Computed values

HSE06 hybrid DFT predicts that tetragonal AlKTe2 (No. 84) (+3% biaxial strain in the (001) plane, other dimensions held) has an avg. NN distance r_NN of 2.853 Å, a distance from potassium to the closest atom in its first coordination shell of 3.538 Å and a longest K–X distance (X = first-shell neighbor) of 4.374 Å.

r2SCAN meta-GGA gives monoclinic Sn4Ag2Co (No. 12) an incompressibility of 79 GPa.

MS2 predicts that tetragonal Al3Ru4Ti (No. 123) has a formation energy of -0.7 eV per atom.

MACE-MPA-0 (machine-learned potential) predicts that monoclinic Au3Ag5 (No. 10) has a mean atomic volume of 18 Å³ per atom.

MN12-SX gives monoclinic AuAgCaGeS4 (No. 5) a calculated bandgap of 1.2 eV.

HSE06 hybrid DFT predicts that rhombohedral SnLa2SrO6 (No. 146) (+2% biaxial strain in the (0001) plane, other dimensions held) has a calculated minimum direct energy gap of 5.093 eV, an energy difference ΔE with respect to the unstrained lattice of 11.71 meV atom⁻¹ and a mean biaxial stress (tension positive) of 5.994 GPa.

PET-OMat-S (machine-learned potential) gives cubic AlCo2Ge (No. 225) an incompressibility of 160 GPa.

PET-OMat-S (machine-learned potential) predicts that NbMoB (Cmcm) (remark: without LO-TO splitting) has a maximum zone-center phonon frequency (no LO-TO splitting) of 594 cm^-1.

HSE06 hybrid DFT gives RaMgSbH (P3m1) an electron band mass of 0.26 mₑ.

rev-vdW-DF2 gives RuO2 (P42/mnm) a N(E) within ~0.2 eV of E_F of 0.580 states/eV per atom.

r2SCAN+SOC predicts that tetragonal AlCu4Lu5 (No. 123) has a mean atomic volume of 19 Å³ per atom.

DFT (PBEsol) gives orthorhombic VMg2O3 (No. 71) (+2% uniaxial strain along [010], other dimensions held) an electron band mass of 0.38 mₑ.

vdW-DF2 gives tetragonal AlVBi2O6 (No. 123) a N(E) within ~0.2 eV of E_F of 0.300 states/eV per atom, a spin polarization near the Fermi level of 72.67 % and a largest atomic spin magnetic moment of 1.508 μ_B.

vdW-DF2 predicts that tetragonal CuAgPtFe (No. 119) has a formation energy of 0.1 eV per atom.

r2SCAN+rVV10 gives orthorhombic CuSrO2 (+1% uniaxial strain along [010]) a calculated bandgap of 0.0 eV. Experimentally, unstrained CuSrO2 (Cmcm) has a band gap of 1.42 eV (single crystal, 300 K, polarized absorption).

rVV10 gives triclinic C14H8Hg2I4S6 (No. 2) (+1.5% biaxial strain in the (001) plane) an electron band mass of 2.00 mₑ.

r2SCAN meta-GGA gives Al5PSb4 (I-4) (at 3 GPa) a mean atomic volume of 26 Å³ per atom.

DFT (PBEsol) gives tetragonal AlZnPd2Sr (No. 119) a wavenumber of the lowest-lying optical phonon at the Brillouin zone centre (negative if imaginary) of 92.02 cm^-1.

HSE06 hybrid DFT gives post-perovskite MgGeO3 (Cmcm) a longest O–X distance (X = first-shell neighbor) of 2.026 Å.

TM gives bcc tungsten (-1% uniaxial strain along [110]) a mean atomic volume of 16 Å³ per atom. Measurements on unstrained W (Im-3m) find a volume of 15.85 Å³/atom (diffraction).

MACE-MPA-0 (machine-learned potential) predicts that B2 MnRh (remark: not the ground state; doubtful: the cell's symmetry or starting geometry may have kept it from a lower structure) has a formation energy of -0.2 eV per atom.

HSE06+BSE gives rhombohedral Zr2LaNaO6 (No. 146) (-2.25% uniaxial strain along [1-100], other dimensions held) (remark: doubtful) a lowest direct exciton binding energy of 0.630 eV, a spectral position of the lowest-energy bright exciton of 5.101 eV and a refractive index at λ = 589 nm from the Bethe–Salpeter equation of 2.176.

DFT (PBEsol) gives rhombohedral B2AsBi (No. 160) (+1% uniaxial strain along [11-20]) an energy difference ΔE with respect to the unstrained lattice of 1.052 meV atom⁻¹ and a σ (uniaxial, tension positive) of 1.974 GPa.

r2SCAN meta-GGA predicts that monoclinic GaAlFe2K2H12 (No. 5) (+3% biaxial strain in the (001) plane, other dimensions held) has an avg. NN distance r_NN of 1.721 Å, a distance from aluminum to the closest atom in its first coordination shell of 1.800 Å and a longest Al–X distance (X = first-shell neighbor) of 1.811 Å.

Stillinger-Weber (force field) predicts that trigonal ZnCd5SSe5 (No. 156) (-3% biaxial strain in the (0001) plane) has an energy difference ΔE with respect to the unstrained lattice of 19.17 meV atom⁻¹ and a mean biaxial stress (tension positive) of -4.013 GPa.

optB88-vdW gives rhombohedral InSc2B2N5 (No. 160) (at 1.5 GPa) a N(E) within ~0.2 eV of E_F of 0.408 states/eV per atom.

HISS predicts that hexagonal CdMgCl2 (No. 194) (remark: doubtful: the gap is so narrow that the bands may be crossed or inverted) has a calculated minimum direct energy gap of 0.952 eV.

r2SCAN meta-GGA predicts that cubic magnesium polonide (No. 216) has an electron band mass of 0.11 mₑ.

DFT-LDA predicts that ZrSnS2Te2 (P-3m1) (remark: doubtful) has a N(E) within ~0.2 eV of E_F of 0.444 states/eV per atom.

rev-vdW-DF2 gives PF4 (P1) a calculated bandgap of 5.4 eV.

r2SCAN meta-GGA predicts that orthorhombic Al3Ru4Nb (No. 65) (+0.8% biaxial strain in the (100) plane) has a N(E) within ~0.2 eV of E_F of 0.424 states/eV per atom, an energy difference ΔE with respect to the unstrained lattice of 2.430 meV atom⁻¹ and a mean biaxial stress (tension positive) of 3.473 GPa.

MACE-MPA-0 (machine-learned potential) predicts that NaMg4PAs2 (P4/mmm) (remark: doubtful: the cell is unstable against strain in DFT) has an elastic tensor component C11 of 75.02 GPa, an elastic tensor component C12 of 17.02 GPa, an elastic tensor component C13 of 19.87 GPa, an elastic tensor component C33 of 78.46 GPa and an elastic tensor component C44 of -7.86 GPa.